PtCuGa2 (I-4m2, no. 119) / PET-OMat-S (machine-learned potential) / bulk modulus 129 GPa
β-MgCl2 / r2SCAN+D3(BJ) / volume 22 Å³ per atom [expt.: volume 22.68 Å³/atom (diffraction)]